| Formula | Symmetry | Case | lab value | Theory | Result |
|---|---|---|---|---|---|
| Hf₂NiAl₃ | R3̄m | - | - | r²SCAN | a-axis length 5.214 Å; cell parameter along the c axis 12.30 Å; theoretical density 8.543 g/cc; mean nearest-neighbour (NN) spacing 2.681 Å |
| Mg₂Zn₂SeS₃ | C2 | - | - | r²SCAN | a-axis length 12.44 Å; lattice parameter b 5.613 Å; cell parameter along the c axis 5.605 Å; theoretical density 3.360 g/cc; mean nearest-neighbour (NN) spacing 2.384 Å; conventional-cell β 116.5 ° |
| Fe4PtNi | Cmmm | - | - | GGA-PBEsol | a-axis length 3.548 Å; lattice parameter b 11.23 Å; cell parameter along the c axis 3.573 Å; theoretical density 11.13 g/cc; mean nearest-neighbour (NN) spacing 2.518 Å |
| CaCo₂SiSb | I4mm | biaxially strained by +1.2% in the (001) plane | - | r²SCAN | a-axis length 4.023 Å; cell parameter along the c axis 10.63 Å; theoretical density 5.942 g/cc; mean nearest-neighbour (NN) spacing 2.469 Å; shortest Sb–X distance (X in the first shell) 2.488 Å; longest Sb–X distance (X = first-shell neighbor) 2.488 Å |
| In₃Al₂P₄Sb | Imm2 | -0.8% uniaxial deformation along [100] | - | HSE | a-axis length 4.093 Å; lattice parameter b 4.152 Å; cell parameter along the c axis 29.43 Å; theoretical density 4.276 g/cc; mean nearest-neighbour (NN) spacing 2.487 Å; shortest In–X distance (X in the first shell) 2.541 Å |
| InGaAl₂N₄ | R3̄m | external pressure of 5 GPa | - | r²SCAN | a-axis length 2.979 Å; cell parameter along the c axis 29.47 Å; theoretical density 6.479 g/cc; mean nearest-neighbour (NN) spacing 2.081 Å; shortest Al–X distance (X in the first shell) 2.040 Å; longest Al–X distance (X = first-shell neighbor) 2.058 Å |
| Zn₄S₃Se | Pmm2 | - | - | r²SCAN | a-axis length 3.859 Å; lattice parameter b 7.722 Å; cell parameter along the c axis 5.454 Å; theoretical density 4.461 g/cc; mean nearest-neighbour (NN) spacing 2.347 Å |
| MgCd₃O₄ | Cmmm | - | - | r²SCAN | a-axis length 6.524 Å; lattice parameter b 9.218 Å; cell parameter along the c axis 3.245 Å; theoretical density 7.242 g/cc; mean nearest-neighbour (NN) spacing 2.248 Å; average distance from Cd to its 6 nearest neighbors 2.336 Å |
| Sn₄Te₄SSe₃ | Cm | - | - | rVV10 | a-axis length 14.56 Å; lattice parameter b 8.467 Å; cell parameter along the c axis 5.664 Å; theoretical density 5.969 g/cc; mean nearest-neighbour (NN) spacing 2.874 Å; conventional-cell β 92.47 ° |
| InAlPAs | P3m1 | - | - | r²SCAN | a-axis length 4.085 Å; cell parameter along the c axis 6.713 Å; theoretical density 4.240 g/cc; mean nearest-neighbour (NN) spacing 2.438 Å; shortest Al–X distance (X in the first shell) 2.367 Å; longest Al–X distance (X = first-shell neighbor) 2.486 Å |
| L12 NbIr₃ | - | - | a = 3.89 Å (diffraction), density = 18.8 g/cm³ (L12) | r²SCAN | a-axis length 3.899 Å; theoretical density 18.75 g/cc; mean nearest-neighbour (NN) spacing 2.757 Å; shortest Ir–X distance (X in the first shell) 2.757 Å; longest Ir–X distance (X = first-shell neighbor) 2.757 Å |
| Pt₃Se₄Te₂ | P3m1 | external pressure of 2 GPa | - | r2SCAN+D3(BJ) | a-axis length 3.842 Å; cell parameter along the c axis 14.84 Å; theoretical density 10.13 g/cc; mean nearest-neighbour (NN) spacing 2.566 Å; shortest Se–X distance (X in the first shell) 2.533 Å; longest Se–X distance (X = first-shell neighbor) 2.560 Å |